Simulation summary

compound & space group & system & functional & remark & result & experiment \\
\hline
GaS (gallium monosulfide) & No. 166 & vanadium-for-S substitution, 7.14% V & r2SCAN+D3(BJ) & - & calculated widest band gap in the vicinity of the Fermi level 0.493 eV; calculated energy gap between occupied and unoccupied states 0.174 eV & GaS (3-layer polytype, R-3m): band gap = 2.55 eV (film, room-temperature photoluminescence) \\
ZnV$_{2}$O$_{6}$ (zinc metavanadate) & No. 38 & neutral vacancy on the O sublattice (2-fold site), 36-atom cell, from the pure elements & r2SCAN+D3(BJ)-ATM & doubtful: the cell isn't fully relaxed & formation energy 4.64 eV & - \\
Sc$_{5}$SiS$_{5}$ & No. 12 & - & r²SCAN & - & avg. distance from S to its 4 NNs 2.617 Å & - \\
In$_{4}$MnMgS$_{8}$ & No. 160 & Sb-for-S substitution (next to 3 In and 1 Mg), 1 in 16 & HISS & not the ground state & calculated energy gap between occupied and unoccupied states 0.000 eV; M$_{tot}$ per cell 9 μB; maximum local spin moment 4.622 μB & - \\
Ag$_{2}$RhMg$_{3}$ & No. 164 & - & GGA-PBEsol & - & calculated band-gap energy 0.00 eV & - \\
Sn$_{4}$Ir$_{4}$Sr$_{3}$ & No. 121 & neutral vacancy on the Sr sublattice, 33-atom cell, from the pure elements & MS-PBEl & doubtful: it includes the strain energy of another functional's geometry & formation energy 2.32 eV & - \\
VMg$_{2}$O$_{3}$ & No. 71 & neutral vacancy on the Mg sublattice, 48-atom cell & r²SCAN & doubtful: the moment doesn't fit the electron count, so bands are partly filled on this k-mesh & calculated widest band gap in the vicinity of the Fermi level 2.317 eV; calculated energy gap between occupied and unoccupied states 0.000 eV & - \\
GaAlBAs2P & C2 & - & r²SCAN & - & formation energy -0.26 eV per atom & - \\
Pd$_{4}$Zr$_{3}$P$_{4}$ & No. 71 & neutral P self-interstitial, 33-atom cell, from the pure elements & PET-OMat-S (machine-learned potential) & doubtful: the cell, or its vacuum, may be too small for this result & formation energy 1.12 eV & - \\
Sm$_{6}$O$_{6}$TeS$_{2}$ & No. 162 & - & GGA-PBEsol & - & crystal density 7.354 g cm⁻³; mean nearest-neighbor separation 2.410 Å; a 6.723 Å; c-axis lattice parameter 6.864 Å; avg. distance from S to its 6 NNs 2.976 Å; avg. distance from Te to its 6 NNs 3.043 Å & - \\
Tl2HgSe2 & P21/c & - & GW (G₀W₀@r2SCAN) & - & calculated widest band gap in the vicinity of the Fermi level 1.097 eV; calculated energy gap between occupied and unoccupied states 1.097 eV & - \\
AuPd$_{2}$Ca$_{3}$(110) surface & No. 123 & 4.9 Å film & GGA-PBEsol & - & WF 2.70 eV & - \\
Al$_{5}$MoTi$_{2}$ & No. 123 & Nb-for-Ti substitution (site 2 of 2), 1 in 8 & r²SCAN & - & substitution energy E$_{sub}$ 0.26 eV & - \\
TaGeTe4 & - & sheet & LDA & - & WF 4.70 eV & - \\
monoclinic Na$_2$AcBiSe$_4$ & P2/m & hafnium substitutional on actinium, 1 out of 4 & GGA-PBEsol & - & substitution energy E$_{sub}$ 1.99 eV & - \\
Ga$_{2}$Al$_{4}$Au$_{3}$La$_{3}$ & No. 8 & - & PET-OMat-S (machine-learned potential) & - & v$_{t}$ (polycrystal) 2.225 km/s; θ$_{D}$ from the mean sound velocity 260.8 K & - \\
CoIrHfSc & No. 216 & - & r2SCAN+SOC & - & density of states within about 0.2 eV of the Fermi energy 0.310 states/eV per atom; maximum local spin moment 1.493 μB; maximum absolute m$_{orb}$ over all atomic sites 0.045 μB & - \\
2H beta-CuCNS & - & Ga-for-Cu substitution, 1 in 8 & PET-OMAD-S+D3(BJ) (machine-learned potential) & - & substitution energy E$_{sub}$ 0.73 eV & - \\
PbK$_{2}$SeTe & No. 11 & - & r2SCAN+D3(BJ) & - & calculated band-gap energy 1.33 eV & - \\
Zn$_{4}$Ru(110) surface & No. 87 & 13.2 Å film & HISS & - & WF 3.35 eV & - \\
epsilon1-Cu3Ge & Pmmn & - & r²SCAN & - & volume 12.4 Å³/atom & - \\
TiHf$_{2}$S$_{4}$Se$_{2}$ & No. 8 & - & r2SCAN+D3(BJ) & - & formation energy -1.67 eV per atom & - \\
ordered GaTe$_{0.5}$Se$_{0.5}$ & No. 10 & - & rev-vdW-DF2 & - & bulk modulus K 27 GPa & - \\
CuZr$_{2}$P & No. 38 & neutral Zr antisite on the Cu site, 28-atom cell, from the pure elements & r²SCAN & - & formation energy 2.20 eV & - \\